Calculations on BaCa2NP in P4/mmm with r2SCAN meta-GGA yield an a-axis length of 4.806 angstrom, a mass per unit volume of 3.535 g cm⁻³, an average nearest-neighbour interatomic distance of 2.655 angstrom, a distance from calcium to the closest atom in its first coordination shell of 2.403 angstrom and a longest Ca–neighbour distance in the first coordination sphere of 2.403 angstrom.
With r2SCAN+rVV10, we obtain for C10HgMn2O10 in P-1 (at 1.5 GPa) an a-axis length of 5.903 angstrom, a b of 5.954 angstrom, a lattice parameter c of 9.022 angstrom, a mass per unit volume of 3.139 g cm⁻³, an average nearest-neighbour interatomic distance of 1.265 angstrom and a distance from oxygen to the closest atom in its first coordination shell of 1.144 angstrom. Experimentally, C10HgMn2O10 (P-1) has a = 6.325 Å (single crystal, single-crystal X-ray diffraction, on the paper's own axes).